According to PBE, HfZrTiN$_3$ (space group P$\bar{6}$m2) (-1% biaxial strain parallel to (0001)) has a calculated energy gap of 0.00 eV.
At the PBEsol level, LaSc2S4I (space group P4/mmm) shows a calculated energy gap of 0.68 eV.
At the r2SCAN level, ZrTa$_2$NbN$_4$ (space group Cmmm) (under an applied pressure of 4.5 GPa) shows a calculated energy gap of 0.00 eV.
At the LDA level, an isolated sheet of CaH$_2$O$_2$ shows a calculated energy gap of 4.44 eV.
At the PBE level, Li2TaNbO6 (space group Fm-3m) shows a calculated energy gap of 2.05 eV.
According to HSE06@PBE, GaAlN$_2$ (space group R3m) has a calculated energy gap of 4.03 eV.
At the PBEsol level, CdZnTe$_2$ (space group P3m1) shows a calculated energy gap of 0.71 eV.
At the r2SCAN+rVV10 level, TiRu2IrO8 (space group P2/m) shows a calculated energy gap of 0.00 eV.
According to HSE06@PBE, Sn$_3$GeO$_8$ (space group Cmmm) has a calculated energy gap of 2.69 eV.
At the optB88-vdW level, Bi$_2$RuAlO$_6$ (space group P4/mmm) shows a calculated energy gap of 0.00 eV.
According to HSE06, SrBF$_4$I (space group F$\bar{4}$3m) has a calculated energy gap of 5.66 eV.
At the r2SCAN level, TaWNbP$_3$ (space group P3m1) shows a calculated energy gap of 0.00 eV.
According to LAK, Al$_4$HfTiO$_{10}$ (space group Amm2) has a calculated energy gap of 3.76 eV.
Measurements on Ga0.5In0.5Sb (alloy, F-43m) find a band gap of 0.34 eV. According to rSCAN, CuAu-ordered InGaSb$_2$ (space group P$\bar{4}$m2) has a calculated energy gap of 0.00 eV.
Experiment gives unstrained MgTe (zincblende, F-43m) a band gap of 3.4 eV (direct, low temperature). At the PBEsol level, NiAs-type MgTe (-1% biaxial strain parallel to (10$\bar{1}$0)) shows a calculated energy gap of 0.77 eV.
At the PBEsol level, AgCu$_2$Al (space group F$\bar{4}$3m) (fixed AgCu$_2$Sn cell) shows a calculated energy gap of 0.00 eV.
According to HSEsol, ScNaF4 (space group R-3m) (+2.4% uniaxial strain along [0001]) has a calculated energy gap of 8.52 eV.
At the TPSS level, K5F3Cl2 (space group R-3m) (at 3 GPa) shows a calculated energy gap of 5.79 eV.
At the r2SCAN level, EuNaInHg (space group P4/nmm) shows a calculated energy gap of 0.00 eV.
Measurements on Cu2O (Pn-3m) find a band gap of 2.06 eV (cuprite). According to HSEsol, cuprite Cu$_2$O has a calculated energy gap of 2.05 eV.
In experiments on WMoS2Se2 (alloy, P63/mmc), the optical gap is 1.74 eV (nanostructure, UV-Vis absorbance). According to LDA, WMoS$_2$Se$_2$ (space group P3m1) has a calculated energy gap of 0.57 eV.
According to GW (G0W0 from PBE), MoSTe (space group P63mc) has a calculated energy gap of 0.66 eV.
At the PBE0 level, CdHgSe2 (space group P-4m2) shows a calculated energy gap of 1.18 eV.
At the PBEsol level, AgCu$_3$O$_2$ (space group R$\bar{3}$m) shows a calculated energy gap of 0.69 eV.
At the PBE+rVV10L level, Sr$_2$HfSnO$_6$ (space group Fm$\bar{3}$m) shows a calculated energy gap of 4.02 eV.
According to r2SCAN+rVV10, ZrC (space group P6$_3$/mmc) has a calculated energy gap of 0.00 eV.
According to HSE06, an isolated sheet of ScBCO has a calculated energy gap of 1.21 eV.
According to GW (G0W0 from PBE), GeSi$_2$O$_6$ (space group C2) has a calculated energy gap of 7.64 eV.
According to PBE+D3(BJ), AuScSTe (space group R3m) has a calculated energy gap of 0.00 eV.
Measurements on unstrained WO3 (P21/c) find a band gap of 2.7 eV. According to GW (G0W0 from PBE), tetragonal WO$_3$ (space group P4/nmm) (-4.5% biaxial strain parallel to (110)) has a calculated energy gap of 1.17 eV.
In the lab, Ta2O5 (phase not stated) shows a band gap of 3.9 eV. At the HSE06@PBE level, Ta$_2$O$_5$ (space group Pmmn) shows a calculated energy gap of 4.01 eV.
According to AM05, Fe2CoPd (space group P4/mmm) (+1.6% uniaxial strain along [100]) has a calculated energy gap of 0.00 eV.